First-principles data

formula & space group & system & theory & result & experimental value \\
\hline
cuprite (Cu$_2$O) & - & (111) biaxial strain, ε = +1% & rigid-ion Morse (force field) & volume 13.1 Å³ per atom & unstrained Cu2O (Pn-3m): volume = 12.97 Å³/atom (diffraction) \\
Sn2PbSeTe2 & P3m1 & - & GLLB-SC & electron effective mass 0.17 electron masses & - \\